First-principles data

Q: What does LAK give for Al₂Fe₃Mo₃C₂ (No. 115) (at 4 GPa)?
A: The magnetic moment is 0.77 μB/atom.

Task: estimate the PBE result for ZnSn₂Se₃ (No. 164).
Answer: V/N 24.9 Å^3/atom

Task: estimate the PBEsol result for BePt₂Ge (No. 225) (remark: without LO-TO splitting).
Answer: top zone-centre optical mode 254 1/cm

Q: What does WC give for α-Ge?
A: The V/N is 23.0 Å^3/atom.
In experiments on it, the volume is 22.63 Å³/atom (diffraction).

Q: What does PET-OMat-S (machine-learned potential) give for a free-standing 2D crystal of PtVSe₄?
A: The mean in-plane stiffness (2D Young's modulus) is 42.14 N/m.

Task: estimate the PBE+D3(BJ) result for BiInCs₂BrCl₅ (No. 107).
Answer: theoretical direct gap Eg,dir 1.393 eV

Task: estimate the PBEsol result for In₄SbBi₃ (No. 38) (+0.8% uniaxial strain along [010]).
Answer: longest Sb bond length in the first coordination shell 3.049 angstrom and avg. transverse strain εT -0.355 %

Q: What does PET-OMat-S (machine-learned potential) give for B2 RhFe (-1.5% biaxial strain in the (001) plane)?
A: The lowest ω_opt(Γ) (< 0 if imaginary) is 190.9 1/cm.

Task: estimate the PBEsol result for NbN (Fm-3m) (remark: without LO-TO splitting).
Answer: top zone-centre optical mode 404 1/cm

Q: What does r2SCAN give for SnAuCuPd (No. 25) (-1.2% biaxial strain in the (100) plane)?
A: The longest Pd bond length in the first coordination shell is 2.968 angstrom and the relative change in the (100) interplanar spacing is 1.429 %.

Task: estimate the WC result for GeSb₂Te₄ (No. 166) (-0.5% biaxial strain in the (0001) plane).
Answer: V/N 29.5 Å^3/atom

Q: What does PBE give for SnY₂SiO₇ (No. 8) (on the lattice of Y2GeSiO7)?
A: The hole eff. mass (directional harmonic avg.) is 3.579 m_0.

Q: What does PET-OMat-S (machine-learned potential) give for a free-standing 2D crystal of ordered InTe₀.₅Se₀.₅ (+2% biaxial strain in its plane) (remark: without LO-TO splitting)?
A: The top zone-centre optical mode is 194 1/cm.

Task: estimate the r2SCAN result for HgCd₂S₃ (No. 119) (+2% biaxial strain in the (001) plane) (remark: without LO-TO splitting).
Answer: top zone-centre optical mode 273 1/cm

Task: estimate the PBEsol result for Ag₃Cl₂Br (No. 139).
Answer: static relative permittivity 13.7

Q: What does MACE-MPA-0 (machine-learned potential) give for rhombohedral GeSe?
A: The stiffness matrix element C44 is 16.25 GPa, the Hill-averaged Poisson ratio is 0.285, the longitudinal wave velocity of the polycrystalline aggregate is 3.042 km s⁻¹, the polycrystalline shear wave velocity is 1.667 km s⁻¹ and the θD from the mean sound velocity is 193.1 K.

Task: estimate the LDA result for SbB2N3 (P-6m2) (remark: doubtful: it includes the strain energy of another functional's geometry).
Answer: E_form 1.19 eV/atom

Task: estimate the PBEsol result for Ga3AlP4 (P3m1).
Answer: hole eff. mass (directional harmonic avg.) 0.299 m_0

Q: What does PBE give for Mn₂NCl (No. 156) (+2.4% biaxial strain in the (0001) plane, other dimensions held)?
A: The DOS near EF (about ±0.2 eV) is 0.594 states/eV per atom, the avg. Fermi velocity vF is 1.765 10⁵ m/s, the spin polarization near EF is 21.59 %, the largest local spin magnetic moment μ_spin is 3.301 μ_B, the E_strain is 15.60 meV/atom and the average in-plane stress (σxx + σyy)/2 (tensile > 0) is 7.560 GPa.

Task: estimate the PBE result for kesterite SnZnCu₂Se₄ (No. 82) (-0.75% uniaxial strain along [001]).
Answer: length of lattice vector a 5.785 angstrom, c-axis length 11.44 angstrom, D_calc 5.439 g/cm3, nearest-neighbor distance averaged over all atoms 2.468 angstrom, shortest Sn–X distance (X in the first shell) 2.619 angstrom and longest Sn bond length in the first coordination shell 2.619 angstrom
When SnZnCu2Se4 (tetragonal, I-4) is measured, the density is 5.671 g/cm³ (single crystal, grown by Bridgman method, X-ray density). When unstrained SnZnCu2Se4 (tetragonal, I-4) is measured, a = 5.681 Å.

Task: estimate the r2SCAN result for ordered InSb₀.₇₅P₀.₂₅ (No. 215).
Answer: lowest ω_opt(Γ) (< 0 if imaginary) 44.61 1/cm

Task: estimate the SevenNet-l3i5 (machine-learned potential) result for HfTi3VN5 (R3m).
Answer: lowest ω_opt(Γ) (< 0 if imaginary) 95.65 1/cm

Task: estimate the LDA result for Al₃AsBi₂ (No. 156).
Answer: incompressibility 53 GPa

Task: estimate the PBE result for a free-standing 2D crystal of GaSe (+1.5% uniaxial strain in its plane, at right angles to a shortest lattice vector).
Answer: conduction band minimum below the vacuum level 4.10 eV

Task: estimate the PBE+D3 result for AuK₂Cl₃ (No. 164).
Answer: hole eff. mass (directional harmonic avg.) 1.717 m_0

Task: estimate the r²SCAN+rVV10 result for Pd5CdSe (P4/mmm).
Answer: E_form -0.33 eV/atom

Q: What does optB88-vdW give for AlBNAs (No. 8) (on the lattice of AlBNP)?
A: The DOS near EF (about ±0.2 eV) is 0.134 states/eV per atom.

Q: What does GW (G₀W₀@PBE) give for zincblende CuCl (+1% uniaxial strain along [001])?
A: The theoretical Eg is 1.68 eV.
In experiments on unstrained CuCl (zincblende, F-43m), the band gap is 3.4 eV.

Task: estimate the MACE-MPA-0+D3(BJ) (machine-learned potential) result for In₂Ge₄O₁₁ (No. 2).
Answer: incompressibility 42 GPa

Q: What does PBE give for ordered W₀.₅Mo₀.₅B₂ (No. 164) (P-3m1 order with 0% unlike pairs) (remark: doubtful: it includes the strain energy of another functional's geometry)?
A: The relative energy vs. the P3̄m1 ordering with 14% heteroatomic pairs is 2.199 meV/atom.

Q: What does PET-OMAD-S (machine-learned potential) give for MoTiHf₂Si₄ (No. 47) (at 3 GPa)?
A: The V/N is 15.3 Å^3/atom.

Task: estimate the rev-vdW-DF2 result for Al4B2N3Sb3 (P3m1).
Answer: E_form -0.26 eV/atom